Compound, Symmetry, System, observed, Method, Remark, Result
SiO2, P6222, +1.5% biaxial strain in the (0001) plane, "unstrained SiO2 (rutile (stishovite), P42/mnm): highest zone-centre phonon = 967 cm⁻¹ (Raman scattering)", PET-OMat-S (machine-learned potential), without LO-TO splitting, highest optical phonon frequency at Γ 1149 cm-1
WMoSe₄, P-6m2, -, -, PBE+D3(BJ), -, "density ρ 8.352 g/cc; mean distance to the closest neighbouring atom 2.530 Å; a-axis lattice constant 3.276 Å; c 12.74 Å; ⟨dNN⟩ (Mo site, 6-fold coordination) 2.526 Å"
In₂GaAlO₆, R3, under biaxial strain of +1.5% in the (11-20) plane, -, PBEsol, -, average electron effective mass 0.21 m_0
TlGaSTe, Pm, -, -, PET-OMat-S (machine-learned potential), doubtful: it relaxed to a cell whose proportions differ from the given one's by over 8%; without LO-TO splitting, highest optical phonon frequency at Γ 303 cm-1